DFT results

crystal  space group  system  method  remark  computed VBM–CBM gap [eV]  experiment
NaHg  Pmma  at 4 GPa, started as Pmma  LAK  -  0.0  -
triclinic C10H6F6N2O2  P-1  -  rVV10  -  2.9  -
monoclinic C10H6O6  C2/c  at 4.5 GPa  HSE06+D3(BJ)  -  3.1  -
monoclinic Sr4Zn2N2AsP  Pm  -  HSE06  -  1.6  -
orthorhombic LaScPtFeZn4  Amm2  -  r2SCAN  -  0.0  -
trigonal Ga6As5Sb  P3m1  -  HSE06  -  0.5  -
monoclinic Mn2V2O7  C2/c  -  HSE06  -  2.0  Mn2V2O7 (beta, monoclinic thortveitite-like, C2/m): band gap 1.75 eV (powder, UV-vis diffuse reflectance)
triclinic ScSeCl7  P1  -  HSE06+D3(BJ)  -  4.2  -
cubic LuPo  Fm-3m  -  HSE06  -  0.0  -
monoclinic Cu2GeTe3  Cm  -  HSE06  -  0.0  -
cubic MoF6  Im-3m  at 6 GPa  GW (G₀W₀@HSE06)  -  8.7  -
HfS2  -  free-standing 2D crystal  rSCAN  -  1.7  -
cubic BaSmPt4  F-43m  -  PBEsol  -  0.0  -
monoclinic Cd2Hg3Se2TeS2  Pm  -  HSE06  -  0.2  -
tetragonal MgAt2  I-42d  -  optB86b-vdW  -  2.6  -
orthorhombic ZrFe5B2  Immm  no spin  HISS  -  0.0  -
monoclinic Sr3WO6  C2/m  +2% biaxial strain in the (010) plane, other dimensions held  HSE06  -  4.4  -
cubic Cs3InF6  Fm-3m  -  WC  -  5.2  -
tetragonal ordered Cd0.25Hg0.75Te  I-42m  -1% biaxial strain in the (100) plane  HSE06  -  0.3  -
orthorhombic MgSc3N  Cmmm  -  PBEsol  -  0.0  -
rhombohedral NiGeO3  R-3  -  HSE06  doubtful: two programs disagree under PBEsol  4.8  -
rhombohedral Mg2PdCu3  R-3m  on the lattice of Mg2NiCu3  TASK  -  0.0  -
Sc3GaO  Pmmm  -  HSE06  -  0.0  -
monoclinic K2MgZrSe3S  C2/m  C2/m order with 50% unlike pairs  HSE06  -  1.7  -
trigonal CsTlMg2Sb2  P-3m1  -  N12-SX  -  0.5  -
PdHBr6  C2/m  -  HSE06+D3(BJ)  -  0.0  -
tetragonal WO3  P4/nmm  +6.75% shear strain between [100] and [001]  GLLB-SC  -  2.2  unstrained WO3 (P21/c): band gap 2.6 eV (bulk)
rhombohedral Co3Sn2AgIn2  R3m  on the lattice of Co3Ni2AgIn2  PBEsol  -  0.0  -
Ga2AlN2Sb  P63mc  -  EV93  -  0.0  -
NiCo3Si8  Cmmm  -2.4% biaxial strain in the (001) plane  TPSS  -  0.0  -
cubic HfAgCuAl  F-43m  -  HSE06  -  0.0  -
LuPt2Al  Fm-3m  on the lattice of ScPt2Al  HSE06  -  0.0  -